{"formula": "Cs3Sb2Br9", "sg": "P-3m1", "xc": "HSE06", "computed bandgap energy [eV]": 2.58, "experimental value": "optical gap 2.66 eV (powder, exciton absorption peak)"}
{"formula": "crednerite (CuMnO2)", "xc": "PBE0", "computed bandgap energy [eV]": 2.89}
{"formula": "FeGe(OH)6", "sg": "P1", "xc": "optB88-vdW", "computed bandgap energy [eV]": 0.21}
{"formula": "SnNb2O6", "sg": "C2/c", "case": "on the r2SCAN structure", "xc": "evGW0", "computed bandgap energy [eV]": 3.29, "experimental value": "band gap 2.4 eV"}
{"formula": "Cs2HgSn3Se8", "sg": "P212121", "xc": "HSE06", "computed bandgap energy [eV]": 2.19, "experimental value": "band gap 1.96 eV (orthorhombic)"}
{"formula": "half-Heusler ZrNiSn", "sg": "F-43m", "case": "on the r2SCAN structure", "xc": "mTASK", "computed bandgap energy [eV]": 0.74, "experimental value": "band gap 0.5 eV (half-Heusler, single crystal, angle-resolved photoemission spectroscopy)"}
{"formula": "ZnSb2O6", "sg": "P42/mnm", "xc": "vdW-DF2", "computed bandgap energy [eV]": 0.00, "experimental value": "band gap 3.31 eV (single crystal, 295 K, UV-vis absorption edge)"}
{"formula": "bismuth selenide iodide (BiSeI)", "sg": "Pnma", "xc": "PBEsol", "computed bandgap energy [eV]": 1.42, "experimental value": "optical gap 1.28 eV (optical absorption)"}